{"formula": "ZrNbCN", "sg": "P3m1", "xc": "PET-OMat-S (machine-learned potential)", "remark": "without LO-TO splitting", "highest zone-center phonon frequency [cm⁻¹]": 684}
{"formula": "SrLa3Ni2O8", "sg": "Amm2", "xc": "PBE+U", "volume [Å³ per atom]": 13}
{"formula": "ZrAl", "sg": "P4/mmm", "case": "-1.6% uniaxial strain along [001]", "xc": "r2SCAN", "lattice constant a [Å]": 3.053, "lattice constant c [Å]": 4.098, "density [g/cm³]": 5.139, "mean distance to the nearest neighbour [Å]": 2.976, "shortest distance from Zr to its first shell of neighbours [Å]": 2.976, "longest distance from Zr to its first shell of neighbours [Å]": 3.053, "measured": "unstrained ZrAl (Cmcm): density 5.022 g/cm³ (X-ray density)"}
{"formula": "In2GaSb2As", "sg": "Imm2", "xc": "PBEsol", "remark": "doubtful", "elastic Debye temperature [K]": 220.0}
{"formula": "TiVMoSi6", "sg": "P2", "xc": "PBEsol", "theoretical band gap [eV]": 0.0}
{"formula": "GeBi2Te4", "case": "nanosheet, -1% biaxial strain in its plane", "xc": "PBEsol", "energy relative to the unstrained cell [meV/atom]": 1.791, "mean in-plane stress, positive in tension [N/m]": -1.113}
{"formula": "PbSb2O6-type CaSb2O6", "xc": "CHGNet 0.3.0 (machine-learned potential)", "volume [Å³ per atom]": 14, "measured": "volume 13.27 Å³/atom (294 K, diffraction)"}
{"formula": "ordered ZnS0.8Se0.2", "sg": "R3m", "case": "at 3 GPa", "xc": "PBEsol", "change in volume [%]": -3.551}